Calculated properties

When SrZnGaGe2 (I-4m2) is calculated with HSE06, the density of states within about 0.2 eV of the Fermi energy is 0.267 states/eV per atom, the modulus of rigidity (Hill average) is 22.79 GPa, the Young's modulus (Voigt–Reuss–Hill average) is 60.08 GPa, the C11 is 74.43 GPa, the C12 is 53.25 GPa and the C13 is 40.02 GPa. When In4NAs2P (R3m) is calculated with r2SCAN+SOC, the average volume per atom is 24.4 Å^3/atom. When Sr4GeTeI2 (P2/m) (+3% uniaxial strain along [100], other dimensions held) is calculated with PBEsol+D3(BJ), the strain-induced change in total energy is 4.311 meV per atom and the uniaxial tensile stress (negative in compression) is 1.460 GPa. When Sr2MnO2Cl2 (I4/mmm) is calculated with r2SCAN+rVV10, the net magnetic moment μ is 0.71 Bohr magnetons per atom. When SrAg2SiSTe3 (Cm) is calculated with r2SCAN+rVV10 (remark: doubtful: it relaxed to a cell whose proportions differ from the given one's by over 8%), the me* is 0.47 m_e. When Co2NiAl3 (P4/mmm) (on the lattice of Co2PtAl3) is calculated with r2SCAN, the density of states within about 0.2 eV of the Fermi energy is 0.326 states/eV per atom. We ran HSE06 on NaLiZrF6 (P312) (remark: without LO-TO splitting) and found that its ω_max(Γ) is 581 cm^-1. When Li2PdH6 (Fm-3m) is calculated with r2SCAN, the static dielectric constant is 12.2. When Ru4Al3Si (Pmmm) is calculated with HSE06, the bulk elastic modulus is 242 GPa. We ran r2SCAN on Sc6ZnHg2Al3 (Cmmm) and found that its enthalpy of formation is -0.48 eV/atom. When NbCoNiAl (F-43m) (+2% uniaxial strain along [111]) is calculated with optB88-vdW, the density of states within about 0.2 eV of the Fermi energy is 1.001 states/eV per atom, the average vF is 2.136 10⁵ m/s, the spin polarization P close to the Fermi level is -24.74 % and the max. atomic spin moment ms is 0.547 Bohr magnetons. We ran rVV10 on SnMgSe2 (P63mc) (+1.6% uniaxial strain along [1-100]) and found that its strain-induced change in total energy is 0.725 meV per atom and its uniaxial tensile stress (negative in compression) is 0.492 GPa. When CuAu-ordered CuAlSe2 (P-4m2) (+1.6% uniaxial strain along [110]) is calculated with HSE06+D3, the average volume per atom is 21.7 Å^3/atom. Measurements on unstrained CuAlSe2 (I-42d) find a volume of 21.54 Å³/atom (diffraction). When SrGe4Se2S3 (Immm) is calculated with PBEsol, the lowest q = 0 optical phonon frequency ν_opt (minus sign if imaginary) is -113.6 cm^-1. When AsNO (P32) (on the lattice of PNO) is calculated with r2SCAN, the mean nearest-neighbour (NN) spacing is 1.708 Å and the average of the 4 shortest interatomic distances from the As site is 1.718 Å. When CsCl-type CoSi (Pm-3m) (+6.75% shear strain between [001] and [110]) is calculated with PBEsol (remark: without LO-TO splitting), the ω_max(Γ) is 356 cm^-1. Experiment gives unstrained CoSi (B20 cubic, P213) a highest zone-centre phonon of 423.4 cm⁻¹ (single crystal, 40 K, inelastic neutron scattering). We ran SevenNet-l3i5 (machine-learned potential) on AgCuF6 (P312) and found that its enthalpy of formation is -1.20 eV/atom. When SrPH (R3m) is calculated with PBEsol+D3, the C13 is 26.77 GPa, the C33 is 66.80 GPa, the C44 is 36.22 GPa, the Poisson's ratio from the Hill-averaged bulk and shear moduli is 0.248, the longitudinal acoustic velocity (polycrystalline average) is 4.800 km/s and the transverse sound velocity vt of the polycrystalline aggregate is 2.776 km/s. We ran r2SCAN on Cu5Pd (R32) and found that its enthalpy of formation is -0.04 eV/atom. We ran HSE06 on 4H-Ge (started as P63/mmc) (remark: doubtful: it includes the strain energy of another functional's geometry) and found that its energy relative to the diamond cubic phase is 6.58 meV per atom. We ran HSE06 on Ta2AlC (Cm) and found that its average volume per atom is 14.2 Å^3/atom. We ran MACE-MPA-0 (machine-learned potential) on AgInSe2O8 (C2/m) and found that its average volume per atom is 16.2 Å^3/atom. When Ag5Au (Pmmm) is calculated with GAM, the density of states within about 0.2 eV of the Fermi energy is 0.273 states/eV per atom. We ran r2SCAN on Sc2HfAg (P4/mmm) and found that its enthalpy of formation is -0.11 eV/atom.